Calculated properties

1. perovskite yttrium chromite: r2SCAN volume per atom 10.9 A^3/atom
2. rhombohedral S<sub>2</sub>O<sub>2</sub>Cl<sub>5</sub> (R3): r2SCAN+D4 volume per atom 24.4 A^3/atom
3. Tl2MnVCl6 (Fm-3m): r2SCAN volume per atom 24.7 A^3/atom
4. YPtAs-type PtBaAs: r2SCAN volume per atom 26.0 A^3/atom
5. tetragonal CuTlSe (P4/nmm): r2SCAN volume per atom 23.2 A^3/atom
6. monoclinic Cr<sub>2</sub>Lu<sub>2</sub>O<sub>7</sub> (C2/m): r2SCAN+U volume per atom 13.6 A^3/atom
7. hexagonal BeSrSi<sub>2</sub>N<sub>4</sub> (P-62c): PBE volume per atom 12.3 A^3/atom
8. monoclinic aluminum orthophosphate (Cc): r2SCAN0 volume per atom 15.6 A^3/atom; vs measured: AlPO4 (P3121): volume 12.89 Å³/atom (diffraction)
9. trigonal VBeKO<sub>4</sub> (P-3m1): r2SCAN+rVV10 volume per atom 13.8 A^3/atom
10. Sc4Ge4B3 (R3m): r2SCAN volume per atom 15.3 A^3/atom
11. triclinic TaHf<sub>3</sub>ON<sub>5</sub> (P1): HSE06 volume per atom 12.5 A^3/atom
12. monoclinic CuAgF<sub>4</sub> (P2<sub>1</sub>/c): r2SCAN+rVV10 volume per atom 11.8 A^3/atom
13. tetragonal In<sub>3</sub>Mg<sub>2</sub> (P4/m): r2SCAN volume per atom 23.4 A^3/atom
14. orthorhombic indium(I) bromide (Cmcm): r2SCAN+rVV10 volume per atom 31.1 A^3/atom; vs measured: volume 32.67 Å³/atom (diffraction)
15. monoclinic RuScPb<sub>2</sub>O<sub>6</sub> (C2/m): r2SCAN volume per atom 12.9 A^3/atom
16. Sc2Tc3Si (P63/mmc): r2SCAN volume per atom 16.3 A^3/atom
17. cubic HgRb<sub>3</sub>Cl<sub>5</sub> (Fm-3m): r2SCAN+rVV10 volume per atom 39.6 A^3/atom
18. monoclinic AlPd<sub>2</sub>Si (P2<sub>1</sub>): r2SCAN volume per atom 14.1 A^3/atom
19. rhombohedral SnAl<sub>3</sub>Pt<sub>2</sub>Li<sub>2</sub> (R3m): r2SCAN volume per atom 14.9 A^3/atom
20. hexagonal antiperovskite cesium auride oxide (P6<sub>3</sub>/mmc): PBE volume per atom 40.9 A^3/atom; vs measured: volume 37.49 Å³/atom (diffraction)
21. cubic Zn<sub>13</sub>La (Fm-3c): r2SCAN+rVV10 volume per atom 15.4 A^3/atom
22. monoclinic VOClF (Cc): r2SCAN+U volume per atom 15.3 A^3/atom
23. tetragonal potassium trifluoroargentate(II) (I4/mcm): r2SCAN volume per atom 16.1 A^3/atom; vs measured: KAgF3 (Cmmm): volume 16.10 Å³/atom (diffraction)
24. trigonal NbMnBr<sub>6</sub> (P-31m): r2SCAN+U+rVV10 volume per atom 29.5 A^3/atom